Calculated properties

InGa2AlO6 [R-3, rhombohedral]
functional: PBEsol
lowest ω_opt(Γ) (< 0 if imaginary): 112.9 cm^-1
average high-frequency dielectric constant: 4.088
average lattice thermal conductivity at 300 K: 7.472 W/m-K
phonon thermal conductivity κ_ph in the plane normal to c at 300 K: 7.899 W/m-K
average κ_L at 300 K (isotopically pure): 7.486 W/m-K
mean long-wavelength refractive index: 2.022

Zn4As2IBr [I-4, tetragonal]
functional: PBEsol
enthalpy of formation: -0.4 eV atom⁻¹

Ag2Pb2BrCl5 [Cm, monoclinic]
functional: PBEsol
⟨d_NN⟩ for Br: 2.845 Å
⟨d_NN⟩ for Cl: 2.604 Å

Li2Tl2STe3 [C2]
functional: optB88-vdW
enthalpy of formation: -0.6 eV atom⁻¹

MoVSe4 [P-6m2, hexagonal]
functional: vdW-DF-C09
N(E) within ~0.2 eV of E_F: 0.264 states/eV per atom
spin polarization around the Fermi energy: -31.09 %
largest atomic spin magnetic moment: 0.804 μB

Ca2MgS3 [Cc, monoclinic]
functional: MACE-MPA-0 (machine-learned potential)
remark: without LO-TO splitting
highest phonon wavenumber at q = 0 (without LO–TO splitting): 292 cm^-1

beta-ErH2 [Fm-3m, cubic], -1% biaxial strain in the (110) plane
functional: LDA+U
magnetic moment: 1.0 μB/atom

Nb2Pt [I4/mcm], on the lattice of Nb2Co
functional: HSE06
calculated bandgap energy: 0.0 eV
measured: unstrained Nb2Pt (P42/mnm): band gap 0 eV (a metal, no gap)

CsInBr2 [R-3m]
functional: AFQMC
crystal binding energy relative to isolated atoms: 2.937 eV atom⁻¹

InGaAl2Sb3As [Cm, monoclinic]
functional: r²SCAN+rVV10
calculated E_g (direct): 0.928 eV

Na2Ag2SeTe [P-6m2, hexagonal]
functional: N12
remark: without LO-TO splitting
highest phonon wavenumber at q = 0 (without LO–TO splitting): 182 cm^-1

Nb3Au2 [I4/mmm], -1.2% biaxial strain in the (001) plane
functional: mBEEF
N(E) within ~0.2 eV of E_F: 0.661 states/eV per atom
E(ε) − E(0): 4.954 meV per atom
mean in-plane stress σ_∥ (positive = tensile): -3.571 GPa

WNbMo4 [P-3m1, trigonal]
functional: HSE06
bulk modulus K: 276 GPa

CsI2 [C2/m, monoclinic]
functional: AM05
calculated bandgap energy: 1.7 eV

Nb2W2CN3 [Pmm2, orthorhombic], on the lattice of V2W2CN3
functional: r²SCAN
bulk resistivity at room temperature: 34 μΩ-cm

La2TaNb3Ru4 [C222, orthorhombic]
functional: PBEsol
N(E) within ~0.2 eV of E_F: 0.786 states/eV per atom
G_Hill: 36.94 GPa
E_VRH: 102.3 GPa
Voigt-Reuss-Hill Poisson ratio ν_VRH: 0.385
isotropic aggregate V_P: 4.598 km s⁻¹
transverse wave speed c_T in a polycrystalline solid: 1.989 km s⁻¹

Na2Ga2OSe3 [C2, monoclinic]
functional: BLYP
calculated bandgap energy: 1.7 eV

LaYCuZn [F-43m]
functional: PET-OMat-S (machine-learned potential)
remark: without LO-TO splitting
highest phonon wavenumber at q = 0 (without LO–TO splitting): 131 cm^-1

GdNi2B2C [I4/mmm, tetragonal]
functional: PBEsol+U
magnetic moment: 1.2 μB/atom
measured: saturation moment per atom 1.2 μB (single crystal, in a saturating field, 1.5 K, extraction magnetometry)

Mg3MoAs4 [Pmn21]
functional: PBEsol
remark: doubtful
average high-frequency dielectric constant: 14.45
mean long-wavelength refractive index: 3.801

In6N3S2O [C2/m, monoclinic]
functional: PBEsol
mean atomic volume: 16 Å3/atom

NiGeN2 [P63/mmc]
functional: PBEsol
elastic modulus C33: 538.5 GPa
elastic modulus C44: 98.98 GPa
Voigt-Reuss-Hill Poisson ratio ν_VRH: 0.278
isotropic aggregate V_P: 7.132 km s⁻¹
transverse wave speed c_T in a polycrystalline solid: 3.955 km s⁻¹
elastic Debye temperature θ_D: 603.9 K

TiZnGa [P-6m2, hexagonal]
functional: HSEsol
elastic modulus C13: 64.03 GPa
elastic modulus C33: 235.5 GPa
elastic modulus C44: 101.0 GPa
Voigt-Reuss-Hill Poisson ratio ν_VRH: 0.212
isotropic aggregate V_P: 6.111 km s⁻¹
transverse wave speed c_T in a polycrystalline solid: 3.696 km s⁻¹

LuCoC [P42/mmc, tetragonal]
functional: rev-vdW-DF2
magnetic moment: 0.1 μB/atom

W3NbMo2Ru3Ni3 [P-1, triclinic]
functional: r²SCAN+rVV10
mean atomic volume: 14 Å3/atom

ordered AlP0.25As0.75 [P-4m2, tetragonal]
functional: PBEsol
mean atomic volume: 22 Å3/atom

LiO [C2/m, monoclinic]
functional: PBE0-1/3
calculated E_g (direct): 6.854 eV
measured: LiO (P63/mmc): optical gap 3.0 eV (powder, 295 K, UV/Vis diffuse reflectance)

ordered MgS0.25Se0.75 [R3m, rhombohedral]
functional: PBEsol
enthalpy of formation: -1.3 eV atom⁻¹

Ti2RhPtZn2 [P-6m2, hexagonal]
functional: r²SCAN
mean atomic volume: 15 Å3/atom

TiTa3V2N6 [R32, rhombohedral], on the lattice of TiTa3Nb2N6
functional: r²SCAN+SOC
N(E) within ~0.4 eV of E_F: 0.365 states/eV per atom

MgHfGa2 [P4/mmm, tetragonal]
functional: r²SCAN
enthalpy of formation: -0.4 eV atom⁻¹

PbGe7 [Pmm2, orthorhombic]
functional: r²SCAN
remark: without LO-TO splitting
highest phonon wavenumber at q = 0 (without LO–TO splitting): 281 cm^-1